{"formula": "RuSeF", "sg": "#156", "case": "on the lattice of RuSF", "xc": "r2SCAN+rVV10", "remark": "doubtful: the gap is so narrow that the bands may be crossed or inverted", "theoretical E_gap [eV]": 0.09}
{"formula": "YInAl2N4", "sg": "I-4", "case": "+3% biaxial strain in the (001) plane", "xc": "TPSS", "theoretical E_gap [eV]": 1.62}
{"formula": "LiLaNI", "sg": "#160", "xc": "r2SCAN0", "theoretical E_gap [eV]": 4.05}
{"formula": "GaPbIO6", "sg": "#149", "case": "-0.5% biaxial strain in the (0001) plane", "xc": "DD-r2SCANH", "theoretical E_gap [eV]": 4.12}
{"formula": "IrRhPt10", "sg": "I4/mmm", "case": "+3% biaxial strain in the (001) plane", "xc": "DFT-LDA", "theoretical E_gap [eV]": 0.00}
{"formula": "MgZnZrTiN4", "sg": "#10", "xc": "PBEsol+DMFT", "theoretical E_gap [eV]": 1.47}
{"formula": "NiBi2", "sg": "C2/m", "case": "at 0.5 GPa", "xc": "DFT (PBEsol)", "theoretical E_gap [eV]": 0.00}
{"formula": "Hf2NbC3", "sg": "#12", "xc": "HISS", "theoretical E_gap [eV]": 0.00}
{"formula": "Au2ZnGeSe4", "sg": "#82", "xc": "HSE06 hybrid DFT", "theoretical E_gap [eV]": 0.22}
{"formula": "TaIr2", "sg": "#10", "xc": "HSE06 hybrid DFT", "theoretical E_gap [eV]": 0.00}
{"formula": "Cd3ZnSe3Te", "sg": "#6", "case": "-1.6% biaxial strain in the (010) plane", "xc": "HSE06 hybrid DFT", "theoretical E_gap [eV]": 1.65}
{"formula": "In3AlAs2Sb2", "sg": "#156", "xc": "HSE06 hybrid DFT", "theoretical E_gap [eV]": 0.00}
{"formula": "Mg2FeH6", "sg": "Fm-3m", "case": "at 10 GPa", "xc": "r2SCAN meta-GGA", "theoretical E_gap [eV]": 2.53}
{"formula": "BaAs2InS4", "sg": "#23", "case": "on the lattice of BaAu2InS4", "xc": "r2SCAN meta-GGA", "theoretical E_gap [eV]": 0.00}
{"formula": "SiH3I", "sg": "Pmn21", "xc": "rVV10", "theoretical E_gap [eV]": 2.97}
{"formula": "CsPbSb", "sg": "#156", "xc": "HSEsol", "theoretical E_gap [eV]": 0.70}
{"formula": "Fr2Tl2I3Br", "sg": "Pm", "xc": "DFT (PBEsol)", "theoretical E_gap [eV]": 2.72}
{"formula": "Au2HgSiS4", "sg": "#121", "xc": "HISS+SOC", "theoretical E_gap [eV]": 1.13}
{"formula": "rhodium metal (Rh)", "sg": "#194", "case": "+2% biaxial strain in the (0001) plane, other dimensions held", "xc": "HSE06 hybrid DFT", "theoretical E_gap [eV]": 0.00, "lab value": "unstrained Rh (Fm-3m): band gap 0 eV (a metal, no gap)"}
{"formula": "hexagonal cadmium selenide", "case": "+0.8% biaxial strain in the (11-20) plane", "xc": "B3PW91", "theoretical E_gap [eV]": 1.59, "lab value": "unstrained CdSe (P63mc): band gap 1.74 eV (300 K)"}
{"formula": "Mg2Cd2Zn2SeS5", "sg": "#1", "xc": "HISS", "theoretical E_gap [eV]": 3.50}
{"formula": "calcium tin oxide (CaSnO3)", "sg": "#148", "case": "-3% uniaxial strain along [11-20], other dimensions held", "xc": "DFT (PBEsol)", "theoretical E_gap [eV]": 3.27, "lab value": "unstrained CaSnO3 (R-3): band gap 4.4 eV (powder, optical absorption)"}
{"formula": "MgCd2ZnS4", "sg": "#6", "xc": "r2SCAN+D4", "theoretical E_gap [eV]": 2.25}
{"formula": "Si6C3Sn2Ge", "sg": "#42", "xc": "rSCAN", "theoretical E_gap [eV]": 0.00}